DFT results

At the MACE-MPA-0 (machine-learned potential) level, Sc2YGaSiO8 (space group Cm, #8) shows a volume per atom of 12.2 Å3/atom. According to SevenNet-0 (machine-learned potential), HfGe4SiN8 (space group R3m, #160) has a volume per atom of 10.6 Å3/atom. At the GFN1-xTB (tight binding) level, ordered Sn0.5Ge0.5 (space group F222, #22) (under biaxial strain of -2.4% in the (100) plane) shows a volume per atom of 19.7 Å3/atom. At the PET-OMat-S (machine-learned potential) level, VWGe4 (space group Pmc2_1, #26) shows a volume per atom of 15.8 Å3/atom. According to SevenNet-0 (machine-learned potential), CuPSe2 (space group R3m, #160) has a volume per atom of 22.8 Å3/atom. Experiment gives Co (Fm-3m) a volume of 11.17 Å³/atom (diffraction). According to CHGNet 0.3.0 (machine-learned potential), face-centered cubic cobalt metal has a volume per atom of 10.8 Å3/atom. At the DFT-PBE level, PbSn4Se5 (space group I4/mmm, #139) (uniaxially strained by +2.4% along [100]) shows a volume per atom of 28.5 Å3/atom. At the SevenNet-l3i5 (machine-learned potential) level, Hf2Ti2CN3 (space group R-3m, #166) (uniaxially strained by +3% along [0001]) shows a volume per atom of 11.0 Å3/atom. According to SevenNet-l3i5 (machine-learned potential), BaMgHfZrO6 (space group Pmmm) has a volume per atom of 14.5 Å3/atom. According to DFT (r2SCAN), In3GaN3As (space group P3m1, #156) has a volume per atom of 17.1 Å3/atom. In experiments on LaCN2Cl (P21/m), the volume is 15.92 Å³/atom (diffraction). According to PET-OMAD-S (machine-learned potential), LaCN2Cl (space group P2_1/m, #11) has a volume per atom of 16.0 Å3/atom. According to MACE-MPA-0 (machine-learned potential), TaVSe5 (space group I4mm, #107) (1.5 GPa) has a volume per atom of 36.0 Å3/atom. At the PBE+D4+U level, Cu2Ga2S3Se (space group C2) shows a volume per atom of 19.2 Å3/atom. According to PET-MAD-S 1.6 (machine-learned potential), ordered Ga0.5Al1.5O3 (space group R3, #146) (uniaxially strained by +3% along [0001]) has a volume per atom of 9.0 Å3/atom. At the DFT-PBE level, KNaInHg (space group P4/nmm, #129) shows a volume per atom of 32.7 Å3/atom. At the DFT (LDA) level, InGaSTe (space group Fmmm) (at 3 GPa) (remark: doubtful: the k-mesh, or the interpolation on it, may be too coarse) shows a volume per atom of 23.0 Å3/atom. Measurements on Rb2TiCl6 (Fm-3m) find a volume of 27.13 Å³/atom (diffraction). At the DFT-PBE level, vacancy-ordered double perovskite rubidium hexachlorotitanate(IV) shows a volume per atom of 30.0 Å3/atom. At the PET-OMat-S (machine-learned potential) level, TiSiO4 (titanium orthosilicate) (space group F-43m, #216) shows a volume per atom of 21.0 Å3/atom. Measurements on NiS (R3m) find a volume of 13.96 Å³/atom (diffraction). At the MACE-MPA-0 (machine-learned potential) level, millerite (NiS) (space group R3m) shows a volume per atom of 13.9 Å3/atom. According to DFT (r2SCAN), Ta5NbN6 (space group P-62m) has a volume per atom of 11.4 Å3/atom. When Sn (I41/amd) is measured, the volume is 27.06 Å³/atom (298 K, diffraction). At the DFT-PBEsol level, hexagonal diamond Sn (space group P63/mmc) shows a volume per atom of 34.6 Å3/atom. Experimentally, PbZrO3 (Pbam) has a volume of 14.27 Å³/atom (100 K, diffraction). At the AM05 level, cubic lead(II) zirconate shows a volume per atom of 14.2 Å3/atom. In the lab, Ge (Fd-3m) shows a volume of 22.63 Å³/atom (298 K, diffraction). According to DFT (r2SCAN), β-tin germanium (space group I4_1/amd, #141) has a volume per atom of 18.7 Å3/atom. According to DFT-PBE, EuCaMn4P4 (space group P2/m, #10) (under biaxial strain of +0.8% in the (001) plane) has a volume per atom of 17.2 Å3/atom.